Calculated properties

| Crystal | Space group | Case | experimental value | Theory | Remark | Result |
|---|---|---|---|---|---|---|
| HfNbAsP | P6_3mc | - | - | PET-OMat-S (machine-learned potential) | - | isotropic shear modulus μ (Hill approximation) 77.00 GPa; Hill-averaged Young's modulus 196.6 GPa; elastic stiffness coefficient c11 216.9 GPa; elastic stiffness coefficient c12 98.42 GPa; elastic stiffness coefficient c13 117.4 GPa; elastic stiffness coefficient c33 224.0 GPa |
| La2Zn2PSbO2 | P4mm | +3% uniaxial strain along [100] | - | DFT-PBEsol | without LO-TO splitting | highest Γ-point phonon frequency 408 1/cm |
| CaMgGa2Al | I-4m2 | - | - | DFT (LDA) | - | density of states within about 0.2 eV of the Fermi energy 0.254 states/eV per atom |
| Ba4Zn2As3P | Cm | - | - | DFT-HSE06 | - | Γ-point frequency of the computational cell's topmost phonon branch 247.6 1/cm; ΔH_mix relative to Ba2ZnAs2 (Ibam) and Ba2ZnP2 (Ibam) 1.767 meV atom⁻¹ |
| BaCuZnGa2 | I-4m2 | - | - | r²SCAN+SOC | - | volume per atom 21.2 Å3/atom |
| ZrO2 | P4_2/nmc | - | Young's modulus 210 GPa (tetragonal, ceramic, Y2O3-stabilised (Y-TZP)); ZrO2 (baddeleyite, P21/c): shear modulus 97 GPa | PET-OMAD-S (machine-learned potential) | - | isotropic shear modulus μ (Hill approximation) 80.51 GPa; Hill-averaged Young's modulus 210.6 GPa; elastic stiffness coefficient c11 362.0 GPa; elastic stiffness coefficient c12 206.9 GPa; elastic stiffness coefficient c13 64.30 GPa; elastic stiffness coefficient c33 296.5 GPa |
| In2LuAlSe6 | R3 | - | - | DFT-PBEsol | - | volume per atom 24.3 Å3/atom |
| LiLa2RuO6 | P21/c | - | volume 12.20 Å³/atom (diffraction) | DFT-r2SCAN | not the ground state | volume per atom 12.3 Å3/atom |
| Ir2PtRhAl2 | P4mm | - | - | DFT-HSE06 | - | volume per atom 13.8 Å3/atom |
| CdZn4S5 | R3m | +3.6% shear strain between [0001] and [11-20] | - | DFT-PBEsol | without LO-TO splitting | highest Γ-point phonon frequency 342 1/cm |
| SeTe2 | P1 | - | - | HSE06+D3 | - | theoretical band gap 1.16 eV |
| YScInN3 | Imm2 | - | - | DFT-HSE06 | - | ΔEf -1.22 eV/atom |